Computed values

| formula | space group | case | functional | remark | highest Γ-point phonon frequency [cm^-1] | observed |
|---|---|---|---|---|---|---|
| BaSrAg₂P₂ | P-3m1 | -3.6% biaxial strain parallel to (0001) | PBEsol+SOC | without LO-TO splitting | 292 | - |
| In₂GaAl₂P₅ | R3m | - | PBEsol | without LO-TO splitting | 446 | - |
| B19′ NiTi | - | +2.4% [100]/[010] shear strain | MEAM (force field) | doubtful: it relaxed to a cell whose proportions differ from the given one's by over 8%; without LO-TO splitting | 312 | - |
| C15 NbCr₂ | Fd-3m | -1.6% [001] uniaxial strain | HSE06 | without LO-TO splitting | 417 | - |
| Hf₃ZrCN₃ | Pm-3m | +1.6% biaxial strain parallel to (110) | PET-OMat-S (machine-learned potential) | without LO-TO splitting | 557 | - |
| In₂Ga₂AlAs₅ | I-4m2 | - | PBEsol | without LO-TO splitting | 359 | - |
| Nb2Pt | I4/mcm | +1.6% biaxial strain in the (001) plane | HSE06 | without LO-TO splitting | 279 | - |
| Mg₃ZnO₄ | R-3m | +1.6% [1-100] uniaxial strain | PBEsol | without LO-TO splitting | 642 | - |
| CrB-type YCo | - | - | PBEsol | without LO-TO splitting | 261 | - |
| BeHgGeS4 | I-4 | - | SevenNet-0 (machine-learned potential) | without LO-TO splitting | 504 | - |
| SrAlGa4 | P6/mmm | - | PET-OMAD-S (machine-learned potential) | without LO-TO splitting | 199 | - |
| Mg₃Sc₄Ti | P4/mmm | - | PET-OMat-S (machine-learned potential) | without LO-TO splitting | 248 | - |
| Cr4Ru | I4/m | -2% biaxial strain in the (001) plane | HSE06 | without LO-TO splitting | 358 | - |
| Pb₃Sn₃S₂Se₄ | P-3m1 | +0.75% [1-100] uniaxial strain | r²SCAN | without LO-TO splitting | 227 | - |
| gamma-CsPbI3 | Pnma | -1% biaxial strain in the (001) plane | r²SCAN | without LO-TO splitting | 116 | - |
| Sc₃NiCu₂ | Cmmm | -3% biaxial strain parallel to (001) | PET-OMat-S (machine-learned potential) | without LO-TO splitting | 243 | - |
| InGa₂PAs₂ | Cm | - | PBEsol | without LO-TO splitting | 347 | - |
| MgGa₂GeO₆ | R3 | - | r2SCAN+D3(BJ) | without LO-TO splitting | 712 | - |
| SrLaAu₂P₂ | P-3m1 | - | WC | without LO-TO splitting | 275 | - |
| Zr₂FeGe | P2₁/m | - | HSE06 | doubtful: it relaxed to a cell whose proportions differ from the given one's by over 8%; without LO-TO splitting | 254 | - |
| Pb₆HgSe₇ | I4/mmm | - | GFN1-xTB (tight binding) | without LO-TO splitting | 181 | - |
| CaGeF₆ | Fm-3m | under 4 GPa | PBEsol | without LO-TO splitting | 694 | - |
| wolframite indium niobate | - | +3% [100]/[010] shear strain | PBEsol | without LO-TO splitting | 791 | unstrained InNbO4 (P2/c): highest zone-centre phonon = 817 cm⁻¹ (powder, Raman spectroscopy) |
| Ta2Co | I4/mcm | - | PET-OMAD-S (machine-learned potential) | without LO-TO splitting | 289 | - |